Al2 Ti3 Zn1(110) slab in P4/mmm, No. 123, thickness t = 7.9 Å by DFT (r2SCAN) → calculated band gap 0.0 eV
M-YTaO4 in C2/c, La substituting for Ta, 1 in 8 by DFT (r2SCAN) → lattice constant a 7.143 Å, lattice constant b 11.02 Å, lattice constant c 5.171 Å, mean distance from the doped site to its 4 nearest neighbours 2.297 Å, change in volume per atom 2.385 %
Mo1 Se4 W1 in R3m, No. 160, neutral point defect V_Se (site 1 of 4), supercell of 24 atoms by hybrid DFT (HSE06) → calculated widest gap near the Fermi level 1.051 eV, calculated gap between filled and empty levels 1.051 eV; vs experiment: Mo0.5W0.5Se2 (monolayer, P63/mmc): optical gap 1.63 eV (monolayer, 12 K, photoluminescence)
D024 ZrPt3 in P63/mmc, (0001) surface, 20.8 Å film by SG4 → work function 4.9 eV
Sc3CrS6 in R-3 by DFT (r2SCAN) → lattice constant a 6.378 Å, lattice constant c 17.19 Å
Mn2 O8 W1 Zr1(100) slab in Cmmm, No. 65, thickness t = 9.7 Å by HISS (remark: not the ground state) → largest spin moment on one atom 4.319 μB
Cd7ZnSe5Te3 in P3m1, Bi substituting for Se (site 3 of 5), 1 in 15 by DFT (r2SCAN) → substitution energy 2.7 eV
Mg1 O2 Zn1 in P2/m, No. 10, neutral point defect V_O (next to 1 Mg and 5 Zn), supercell size: 32 atoms, reference: pure elements by DFT (r2SCAN) → formation energy 5.0 eV
Ge1 Si3 in Pmm2, No. 25, point defect As_Ge, 1/8 substitution by DFT (r2SCAN) → lattice constant a 3.862 Å, lattice constant b 6.383 Å, lattice constant c 6.720 Å, mean distance from the doped site to its 4 nearest neighbours 2.451 Å, change in volume per atom 0.070 %
H4 Ni1 Rb2 in I4/mmm, No. 139 by hybrid DFT (HSE06) → calculated band gap 3.0 eV
Mg2CoWO6 in R3, neutral O vacancy (site 1 of 2), 40-atom cell, from the pure elements by DFT (r2SCAN) → formation energy 6.2 eV
AuGaTe3 in P-1, (010) surface, 6.4 Å film by DFT (r2SCAN) → ionization energy 4.6 eV
As1 Ca1 Pt1 in P6̄m2, No. 187 by DFT (r2SCAN) (remark: doubtful) → density of states within about 0.4 eV of the Fermi level 0.400 states/eV per atom
K1 O3 Zr1 in C2/m, No. 12 by DFT (PBEsol) → elastic Debye temperature 443.1 K
Mg2In9Ga in P4/mmm, Sn substituting for Mg, 1 in 4 by DFT (r2SCAN) → lattice constant a 4.637 Å, lattice constant c 13.81 Å, mean distance from the doped site to its 12 nearest neighbours 3.317 Å, change in volume per atom 2.004 %
Fe3 Ru1 Y2 in P6₃/mmc, No. 194 by DFT (PBEsol) → density of states within about 0.4 eV of the Fermi level 1.075 states/eV per atom, spin polarisation near the Fermi level -18.21 %, shear modulus (Hill average) 42.85 GPa, Young's modulus (Hill average) 115.4 GPa, elastic constant C11 185.5 GPa, elastic constant C12 90.63 GPa
Sc6S5 in C2/m, (110) surface, 5.2 Å film by DFT (PBEsol) → surface energy 1.3 J/m2
Ca2 Ni1(010) slab in Pnma, No. 62, thickness t = 7.9 Å by MACE-MPA-0 (machine-learned potential) → surface energy 0.6 J/m2
C11b Ti₂Pd, point defect Pt_Pd, with 5.56% platinum by DFT (PBEsol) → density of states within about 0.4 eV of the Fermi level 0.761 states/eV per atom
Al2 Ba1 Mg1 Zn2 in P3̄m1, No. 164, neutral point defect V_Mg, supercell size: 24 atoms, reference: pure elements by AM05 (remark: doubtful: it includes the strain energy of another functional's geometry) → formation energy 1.2 eV
Sc3TeSe in P21/m, (010) surface, 7.8 Å film by DFT (LDA) → density of states within about 0.2 eV of the Fermi level 1.181 states/eV per atom
Ga2 N1 P1, (110)-oriented film, roughly 9 angstroms thick, using the ordered phase's crystallographic axes, outermost phosphorus atoms replaced by antimony by r2SCAN-L → electron affinity 3.7 eV
Ca3 Li3 Sn1 Zn5 in Imm2, No. 44 by AM05 → volume 20 Å³/atom
Co1 Pd1 Si1 in P4/nmm, No. 129 by PBEsol+DMFT → calculated band gap 0.0 eV